Simulation summary

[G₀W₀@r2SCAN] CsMgCl3 (P6_3/mmc), start: r²SCAN: smallest vertical quasi-particle gap at the G₀W₀ level with an r²SCAN reference = 8.58 eV, offset of the smallest direct gap above the band gap in G0W0 starting from r2SCAN = 0.00 eV [measured: band gap = 8.5 eV]
[G₀W₀@r2SCAN] MgSiF6 (P312), start: r²SCAN: smallest vertical quasi-particle gap at the G₀W₀ level with an r²SCAN reference = 13.75 eV, offset of the smallest direct gap above the band gap in G0W0 starting from r2SCAN = 0.18 eV
[G₀W₀@r2SCAN] K3BS3 (R3m): smallest vertical quasi-particle gap at the G₀W₀ level with an r²SCAN reference = 4.88 eV, offset of the smallest direct gap above the band gap in G0W0 starting from r2SCAN = 0.66 eV
[G₀W₀@r2SCAN] CaSiN2 (I-42d), start: r²SCAN: smallest vertical quasi-particle gap at the G₀W₀ level with an r²SCAN reference = 6.39 eV, offset of the smallest direct gap above the band gap in G0W0 starting from r2SCAN = 0.24 eV [measured: CaSiN2 (orthorhombic, Pbca): optical gap = 4.16 eV (approximate value, diffuse reflection spectrum)]
[G₀W₀@r2SCAN] KAcF4 (I41/amd): smallest vertical quasi-particle gap at the G₀W₀ level with an r²SCAN reference = 10.44 eV, offset of the smallest direct gap above the band gap in G0W0 starting from r2SCAN = 0.00 eV
[G₀W₀@r2SCAN] SrBPO5 (P3_121): smallest vertical quasi-particle gap at the G₀W₀ level with an r²SCAN reference = 8.97 eV, offset of the smallest direct gap above the band gap in G0W0 starting from r2SCAN = 0.00 eV
[G₀W₀@r2SCAN] BaS3 (P-42_1m), start: r²SCAN: smallest vertical quasi-particle gap at the G₀W₀ level with an r²SCAN reference = 3.06 eV, offset of the smallest direct gap above the band gap in G0W0 starting from r2SCAN = 0.03 eV [measured: BaS3 (P-421m): optical gap = 2.6 eV (give or take 0.1, at room temperature, from a Tauc plot of transmittance, on a polycrystalline film)]
[G₀W₀@r2SCAN] WO3 (P21/c): smallest vertical quasi-particle gap at the G₀W₀ level with an r²SCAN reference = 3.29 eV, offset of the smallest direct gap above the band gap in G0W0 starting from r2SCAN = 0.00 eV [measured: WO3 (monoclinic, P21/c): band gap = 2.8 eV]
[G₀W₀@r2SCAN] LiBeN (P2_1/c): smallest vertical quasi-particle gap at the G₀W₀ level with an r²SCAN reference = 4.96 eV, offset of the smallest direct gap above the band gap in G0W0 starting from r2SCAN = 0.27 eV
[G₀W₀@r2SCAN] BaLaMgTaO6 (I-4), start: r²SCAN: smallest vertical quasi-particle gap at the G₀W₀ level with an r²SCAN reference = 6.61 eV, offset of the smallest direct gap above the band gap in G0W0 starting from r2SCAN = 0.00 eV
[G₀W₀@r2SCAN] BeP2O6 (P4_32_12): smallest vertical quasi-particle gap at the G₀W₀ level with an r²SCAN reference = 9.87 eV, offset of the smallest direct gap above the band gap in G0W0 starting from r2SCAN = 0.00 eV
[G₀W₀@r2SCAN] inverse perovskite LiSrH3 (Pm-3m): smallest vertical quasi-particle gap at the G₀W₀ level with an r²SCAN reference = 5.14 eV, offset of the smallest direct gap above the band gap in G0W0 starting from r2SCAN = 1.20 eV
[G₀W₀@r2SCAN] ordered K0.5Na0.5Br (R-3m), start: r²SCAN: smallest vertical quasi-particle gap at the G₀W₀ level with an r²SCAN reference = 7.37 eV, offset of the smallest direct gap above the band gap in G0W0 starting from r2SCAN = 0.00 eV
[G₀W₀@r2SCAN] MgZn2As2 (P-3m1): smallest vertical quasi-particle gap at the G₀W₀ level with an r²SCAN reference = 1.70 eV, offset of the smallest direct gap above the band gap in G0W0 starting from r2SCAN = 0.81 eV
[G₀W₀@r2SCAN] Pb4Te3Se (R3m), start: r²SCAN: smallest vertical quasi-particle gap at the G₀W₀ level with an r²SCAN reference = 0.75 eV, offset of the smallest direct gap above the band gap in G0W0 starting from r2SCAN = 0.00 eV
[G₀W₀@r2SCAN] ZnSO4 (I-4): smallest vertical quasi-particle gap at the G₀W₀ level with an r²SCAN reference = 9.03 eV, offset of the smallest direct gap above the band gap in G0W0 starting from r2SCAN = 0.58 eV
[G₀W₀@r2SCAN] Nb2Br7F3 (C2), start: r²SCAN: smallest vertical quasi-particle gap at the G₀W₀ level with an r²SCAN reference = 3.71 eV, offset of the smallest direct gap above the band gap in G0W0 starting from r2SCAN = 0.00 eV
[G₀W₀@r2SCAN] ordered W0.5Mo0.5O3 (P2_1/c), start: r²SCAN: smallest vertical quasi-particle gap at the G₀W₀ level with an r²SCAN reference = 3.06 eV, offset of the smallest direct gap above the band gap in G0W0 starting from r2SCAN = 0.00 eV
[G₀W₀@r2SCAN] BaZr(BO3)2 (R-3m), start: r²SCAN: smallest vertical quasi-particle gap at the G₀W₀ level with an r²SCAN reference = 6.77 eV, offset of the smallest direct gap above the band gap in G0W0 starting from r2SCAN = 0.09 eV
[G₀W₀@r2SCAN] Na3RhH4 (I4/mmm), start: r²SCAN: smallest vertical quasi-particle gap at the G₀W₀ level with an r²SCAN reference = 1.89 eV, offset of the smallest direct gap above the band gap in G0W0 starting from r2SCAN = 0.02 eV
[G₀W₀@r2SCAN] Lu(OH)Cl2 (P21/m), start: r²SCAN: smallest vertical quasi-particle gap at the G₀W₀ level with an r²SCAN reference = 7.76 eV, offset of the smallest direct gap above the band gap in G0W0 starting from r2SCAN = 0.12 eV
[G₀W₀@r2SCAN] double perovskite Ba2YSbO6 (Fm-3m), start: r²SCAN: smallest vertical quasi-particle gap at the G₀W₀ level with an r²SCAN reference = 6.33 eV, offset of the smallest direct gap above the band gap in G0W0 starting from r2SCAN = 0.00 eV
[G₀W₀@r2SCAN] CsGeBr2Cl (Cm), start: r²SCAN: smallest vertical quasi-particle gap at the G₀W₀ level with an r²SCAN reference = 2.47 eV, offset of the smallest direct gap above the band gap in G0W0 starting from r2SCAN = 0.00 eV
[G₀W₀@r2SCAN] CaBe2N2 (I4/mcm): smallest vertical quasi-particle gap at the G₀W₀ level with an r²SCAN reference = 4.47 eV, offset of the smallest direct gap above the band gap in G0W0 starting from r2SCAN = 0.11 eV
[G₀W₀@r2SCAN] NaGe (C2/c), start: r²SCAN: smallest vertical quasi-particle gap at the G₀W₀ level with an r²SCAN reference = 1.70 eV, offset of the smallest direct gap above the band gap in G0W0 starting from r2SCAN = 0.19 eV
[G₀W₀@r2SCAN] chalcopyrite CaGeN2: smallest vertical quasi-particle gap at the G₀W₀ level with an r²SCAN reference = 4.33 eV, offset of the smallest direct gap above the band gap in G0W0 starting from r2SCAN = 0.00 eV
[G₀W₀@r2SCAN] NbI4Br (I4), start: r²SCAN: smallest vertical quasi-particle gap at the G₀W₀ level with an r²SCAN reference = 2.06 eV, offset of the smallest direct gap above the band gap in G0W0 starting from r2SCAN = 0.09 eV
[G₀W₀@r2SCAN] Li8Tc6O25 (P1): smallest vertical quasi-particle gap at the G₀W₀ level with an r²SCAN reference = 4.14 eV, offset of the smallest direct gap above the band gap in G0W0 starting from r2SCAN = 0.00 eV
[G₀W₀@r2SCAN] rock-salt BaS, start: r²SCAN: smallest vertical quasi-particle gap at the G₀W₀ level with an r²SCAN reference = 4.01 eV, offset of the smallest direct gap above the band gap in G0W0 starting from r2SCAN = 0.14 eV [measured: smallest direct gap = 3.94 eV (NaCl type, single crystal, 2 K, direct gap at X point)]
[G₀W₀@r2SCAN] MgH2F4 (P2_1/c), start: r²SCAN: smallest vertical quasi-particle gap at the G₀W₀ level with an r²SCAN reference = 13.28 eV, offset of the smallest direct gap above the band gap in G0W0 starting from r2SCAN = 0.00 eV
[G₀W₀@r2SCAN] BaSi2S5 (Fd-3m), start: r²SCAN: smallest vertical quasi-particle gap at the G₀W₀ level with an r²SCAN reference = 4.68 eV, offset of the smallest direct gap above the band gap in G0W0 starting from r2SCAN = 0.06 eV
[G₀W₀@r2SCAN] IrTeCl (P6_3mc), start: r²SCAN: smallest vertical quasi-particle gap at the G₀W₀ level with an r²SCAN reference = 2.44 eV, offset of the smallest direct gap above the band gap in G0W0 starting from r2SCAN = 0.27 eV